{"formula": "orthorhombic Pd3Co5Si2Ge2", "sg": "Pmm2", "case": "1.5 GPa", "xc": "CHGNet 0.3.0 (machine-learned potential)", "remark": "doubtful: it relaxed to a cell whose proportions differ from the given one's by over 8%", "cell volume per atom [A^3/atom]": 12.7}
{"formula": "hexagonal molybdenum rhenium sulfide (Mo3ReS8)", "sg": "P-6m2", "case": "biaxial ε∥ = -3.6%, (0001) plane", "xc": "r²SCAN", "near-Fermi-level density of states (DOS, window half-width ≈ 0.4 eV) [states/eV per atom]": 0.204}
{"formula": "hexagonal vanadium molybdenum chromium nitride (VMo2CrN4)", "sg": "P-6m2", "case": "+5.4% shear, axes [11-20] and [0001]", "xc": "PBEsol", "near-Fermi-level density of states (DOS, window half-width ≈ 0.2 eV) [states/eV per atom]": 0.470, "energy relative to the unstrained structure [meV/atom]": 21.63, "shear stress τ [GPa]": 14.16}
{"formula": "AlInO3", "sg": "R3c", "case": "-4.5% uniaxial strain along [11-20], other dimensions held", "xc": "LDA", "remark": "without LO-TO splitting", "ω_max(Γ) [1/cm]": 751}
{"formula": "Cu2AlGaO4", "sg": "P-3m1", "xc": "r²SCAN", "remark": "doubtful", "orientationally averaged effective hole mass (harmonic average) [m_e]": 4.140}
{"formula": "hexagonal Li3Bi intermetallic", "sg": "P63/mmc", "xc": "PBEsol", "cell volume per atom [A^3/atom]": 19.3}
{"formula": "tiemannite (HgSe)", "case": "+1.5% biaxial strain parallel to (001), zero out-of-plane strain", "xc": "PBEsol", "remark": "without LO-TO splitting", "ω_max(Γ) [1/cm]": 117, "experimental value": "unstrained HgSe (F-43m): highest zone-centre phonon = 133 cm⁻¹ (90 K, Raman scattering)"}
{"formula": "cubic hafnium boride (HfB)", "sg": "Fm-3m", "case": "cell parameters taken from HfC", "xc": "optB88-vdW", "νH": 0.308, "polycrystalline longitudinal sound velocity [km s⁻¹]": 5.849, "aggregate shear-wave velocity VS [km s⁻¹]": 3.082, "elastic-constant Debye temperature TD [K]": 441.5}
{"formula": "monoclinic Ga4AsSb3", "sg": "Cm", "xc": "r²SCAN", "lattice parameter along the a axis [Å]": 14.10, "lattice constant b [Å]": 4.263, "c-axis length [Å]": 7.371, "crystal density [g/cm^3]": 5.475, "mean nearest-neighbour distance [Å]": 2.557, "lattice parameter β (conventional cell) [deg]": 100.1}
{"formula": "monoclinic indium scandium aluminum nitride (In2ScAlN4)", "sg": "Pm", "xc": "r2SCAN+rVV10", "computed direct band gap [eV]": 1.356}
{"formula": "niobium molybdenum oxide (NbMoO4)", "case": "atomically thin sheet", "xc": "PBEsol", "lattice parameter along the a axis [Å]": 2.871, "lattice constant b [Å]": 4.981, "mean nearest-neighbour distance [Å]": 2.026, "vertical distance between the top and bottom atoms [Å]": 2.372, "shortest bond length from Nb to its first coordination sphere [Å]": 2.042, "longest Nb–X distance (X = first-shell neighbor) [Å]": 2.068}
{"formula": "trigonal Hg8S7Se", "sg": "P3m1", "xc": "MACE-MPA-0 (machine-learned potential)", "cell volume per atom [A^3/atom]": 27.6}
{"formula": "tetragonal Zn2Na2CSe", "sg": "P4mm", "case": "uniaxial strain ε = +2.4% along [001]", "xc": "RPBE+D3", "electron effective mass [m_e]": 0.13}
{"formula": "tetragonal strontium barium titanium oxide (SrBaTi2O6)", "sg": "P4/mmm", "case": "biaxial ε∥ = +2%, (001) plane", "xc": "PET-OMat-S (machine-learned potential)", "energy relative to the unstrained structure [meV/atom]": 9.615, "mean in-plane normal stress in the tension-positive convention [GPa]": 5.828}
{"formula": "hexagonal indium gallium oxide (InGaO2)", "sg": "P-6m2", "xc": "PBE+D3(BJ)", "cell volume per atom [A^3/atom]": 15.2}
{"formula": "W2SSe3", "case": "atomically thin sheet", "xc": "PBE", "orientationally averaged effective hole mass (harmonic average) [m_e]": 0.449}
{"formula": "WC-type HfS", "xc": "revPBE", "cell volume per atom [A^3/atom]": 17.5}
{"formula": "Mo", "sg": "Fm-3m", "xc": "MS2", "DOS at EF [states/eV per atom]": 1.181, "mean Fermi speed [10⁵ m/s]": 5.448, "total energy with respect to the body-centered cubic phase [meV/atom]": 462.0}
{"formula": "tetragonal Pb2SeS", "sg": "P4/mmm", "xc": "PBEsol", "formation enthalpy [eV/atom]": -0.54}
{"formula": "monoclinic Si2CO6", "sg": "C2", "xc": "MACE-MPA-0 (machine-learned potential)", "cell volume per atom [A^3/atom]": 10.7}
{"formula": "orthorhombic Mn2SeSO8", "sg": "Amm2", "case": "ferromagnetic (100) sheets with alternating magnetization", "xc": "r²SCAN", "crystal density [g/cm^3]": 3.853, "mean nearest-neighbour distance [Å]": 1.650}
{"formula": "cubic perovskite KBiO3", "sg": "Pm-3m", "xc": "PBEsol", "cell volume per atom [A^3/atom]": 15.0}
{"formula": "Sn2SO", "case": "atomically thin sheet, -1% equibiaxial in-plane strain", "xc": "PBE+D3(BJ)", "remark": "doubtful", "IP [eV]": 4.92}
{"formula": "W2MoO9", "sg": "Cmmm", "xc": "PET-OMAD-S (machine-learned potential)", "B0 [GPa]": 173}